First-principles data

rev-vdW-DF2 gives almandine (Fe₃Al₂Si₃O₁₂) a computed electronic band gap of 0.00 eV.
BLYP predicts that rocksalt RbI (space group Fm3̄m, No. 225) has a bulk modulus of 8 GPa. In experiments on RbI (Fm-3m), the bulk modulus is 10.52 GPa (rock salt, single crystal, 295 K, isothermal, ultrasonic pulse).
B3LYP gives Zn₂In₂S₅ (space group R3m, No. 160) a cell volume per atom of 23.6 Å³/atom. In the lab, Zn2In2S5 (R3m) shows a volume of 22.00 Å³/atom (diffraction).
DFT (LDA) gives K4Nb2S11 (space group Pca21) a cell volume per atom of 23.7 Å³/atom. As measured, K4Nb2S11 (Pca21) has a volume of 25.87 Å³/atom (293 K, diffraction).
r2SCAN-L gives 1T-PtS₂ (space group P3̄m1, No. 164) a formation enthalpy of -0.42 eV atom⁻¹. As measured, it has a formation enthalpy of -26.7 kcal/mol (CdI2 type, 298 K).
vdW-DF3-opt2 gives smithsonite (ZnCO₃) (space group R3̄c, No. 167) a bulk modulus of 128 GPa. Experiment gives it a bulk modulus of 124 GPa.
r2SCAN+D4 gives rutile NiF₂ a speed of sound for longitudinal waves of 6.11 km/s, a transverse elastic wave velocity of 2.87 km/s and a ΘD of 419 K. Experimentally, it has a longitudinal speed of sound of 6.147 km/s (rutile, 300 K, isotropic Hill average from single-crystal elastic constants, ultrasonic pulse), a transverse speed of sound of 3.088 km/s (rutile, 300 K, isotropic Hill average from single-crystal elastic constants, ultrasonic pulse) and a Debye temperature of 459 K (single crystal, from elastic constants).
SCAN predicts that MnGa₄ (space group Im3̄m, No. 229) has a cell volume per atom of 17.0 Å³/atom.
r2SCAN-L gives NaI (space group Fm3̄m, No. 225) a cell volume per atom of 33.3 Å³/atom. In the lab, NaI (Fm-3m) shows a volume of 33.90 Å³/atom (diffraction).
HSEsol predicts that CaZn2 (space group Imma) has an a of 4.565 Å, a unit cell dimension b of 7.307 Å and a unit cell dimension c of 7.475 Å. Experimentally, it has a = 4.591, b = 7.337, c = 7.667 Å (on the paper's own axes).
OFR2 predicts that A15 Cr₃Si has a formation enthalpy of -0.29 eV atom⁻¹. Measurements on it find a formation enthalpy of -30 kcal/mol, or -0.325 eV/atom (298 K).
SCAN gives FeB-type YPt a formation enthalpy of -1.49 eV atom⁻¹. In the lab, YPt (Pnma) shows a formation enthalpy of -208 kJ/mol (powder, direct synthesis calorimetry at 1473 K).